Simulation summary

Compound; Space group; Case; Theory; Remark; Result; experiment
rock-salt NaBr; Fm-3m; -; RPBE; -; "longitudinal wave velocity vl 3.18 km/s; transverse acoustic velocity 1.84 km/s; Debye characteristic temperature 196 K"; longitudinal speed of sound 3.357 km/s (rock salt, 298 K, Hill average of single-crystal elastic constants, ultrasonic pulse), transverse speed of sound 1.885 km/s (298 K), Debye temperature 225 K (from elastic constants at 4.2 K)
CdCl2-type nickel chloride; R-3m, #166; -; LAK; -; average volume per atom 21 A^3/atom; volume 20.31 Å³/atom (diffraction)
KGaSnSe4; I222, #23; -; r²SCAN; -; formation enthalpy -0.8 eV per atom; -
Cr23C6; Fm-3m, #225; -; r²SCAN; -; total magnetic moment per atom 0.1 μB per atom; -
Ba3Er2P4S16; Pbcn, #60; at the r²SCAN equilibrium geometry; G0W0@HSE06; 4f levels left out; calculated minimum direct band gap 4.39 eV; -
Cs3Bi2I6Cl3; P-3m1, #164; -; PBE+D3; -; formation enthalpy -1.2 eV per atom; -
o-Fe7C3; Pnma, #62; -; revPBE; -; total magnetic moment per atom 1.2 μB per atom; -
3C-gallium phosphide; -; -; HSE06+D3; -; a-axis lattice constant 5.405 angstrom; a = 5.45 Å (zincblende, 300 K)
P-phase sodium niobate; -; -; vdW-DF3-opt2; -; calculated bandgap energy 2.4 eV; band gap 3.4 eV (photoconductivity)
Cs2HgCl4; Pnma; -; PBE+D3; -; calculated bandgap energy 3.0 eV; -
K3B6O10Cl (KBOC); R3m, #160; -; PBE; -; calculated bandgap energy 5.4 eV; -
Cs2HgSe2; Pbam, #55; -; vdW-DF2; -; "a-axis lattice constant 8.550 angstrom; b 10.650 angstrom; c-axis lattice parameter 4.915 angstrom"; a = 8.185, b = 10.33, c = 4.711 Å (100 K, diffraction, on the paper's own axes)
LaV2Al20; Fd-3m, #227; -; MS2; -; a-axis lattice constant 14.486 angstrom; a = 14.622 Å (CeCr2Al20-type cubic, powder, 300 K, X-ray diffraction)
α-ZrSi; Pnma; -; B3LYP; -; average volume per atom 18 A^3/atom; volume 17.41 Å³/atom (diffraction)
CuHg(SeO3)2; P21/c, #14; -; r2SCANh; -; calculated bandgap energy 3.2 eV; -
cubic copper nitride; -; -; HSE06+D3; -; formation enthalpy 0.3 eV per atom; formation enthalpy 75 kJ/mol (298 K)
Ba2HgS5; Pnma; -; HSEsol; -; calculated bandgap energy 2.7 eV; -
1T-ZrS2; P-3m1; -; r2SCANh; -; formation enthalpy -1.8 eV per atom; formation enthalpy -1.956 eV/atom (298 K)
KTiO(AsO4); Pna21; -; r2SCANh; -; calculated minimum direct band gap 4.60 eV; optical gap 3.15 eV (along c, polarized transmission)
chromium aluminum carbide MAX phase; P63/mmc, #194; -; AM05; -; average volume per atom 11 A^3/atom; -
GdMnO3; Pnma; -; LDA; -; "a-axis lattice constant 5.466 angstrom; b 7.423 angstrom; c-axis lattice parameter 5.184 angstrom"; a = 5.318, b = 5.866, c = 7.431 Å (orthorhombic distorted perovskite (Pbnm), single crystal, Pbnm setting, on the paper's own axes)
Si2ON2 (disilicon dinitride oxide); Cmc21, #36; -; PBE+D3; -; "effective isotropic shear modulus μ 93.0 GPa; isotropic modulus of elasticity E 218 GPa; Poisson coefficient ν in the isotropic approximation 0.175; elastic stiffness c11 279 GPa; elastic stiffness c12 55.9 GPa; elastic stiffness c13 37.3 GPa"; shear modulus 90.6 GPa (polycrystal, 100% dense, ultrasonic pulse-echo overlap and resonance), Young's modulus 230 GPa (ceramic, extrapolated to zero porosity, MgO additive, ultrasonic phase comparison), Poisson's ratio 0.2 (polycrystal, 100% dense, ultrasonic pulse-echo overlap and resonance)
B33 ZrNi; Cmcm; -; r2SCAN+D4; -; average volume per atom 16 A^3/atom; volume 16.65 Å³/atom (diffraction)
FeCr2O4 (iron chromite); Fd-3m, #227; -; r²SCAN; -; calculated bandgap energy 0.8 eV; FeCr2O4 (Fddd): band gap 2.5 eV (single crystal, 10 K, optical conductivity onset from reflectivity)